Calculated properties

B2 NiAl [Pm-3m] by PBEsol -> bulk modulus K 174 GPa [expt.: bulk modulus 158 GPa]
YGaN2 [P-4m2], +1.5% biaxial strain in the (110) plane by PBEsol -> bulk modulus K 133 GPa
HfTi₃B₈ [P6/mmm] by PBEsol -> bulk modulus K 264 GPa
Cu₂ScGaO₄ [R3̄m], 1:1 superlattice by PBEsol -> bulk modulus K 156 GPa
InAlN2 [R-3m] by PBEsol -> bulk modulus K 215 GPa
MgCNi₃ [Pm3̄m] by PET-OMAD-S (machine-learned potential) -> bulk modulus K 184 GPa [expt.: bulk modulus 156.9 GPa (powder, synchrotron XRD in a diamond anvil cell to 32 GPa)]
Li₂AuSn [F4̄3m], P = 16 GPa by PET-OMAD-S (machine-learned potential) -> bulk modulus K 137 GPa
TiAgAl₂ [I4̄m2] by PET-OMat-S (machine-learned potential) -> bulk modulus K 101 GPa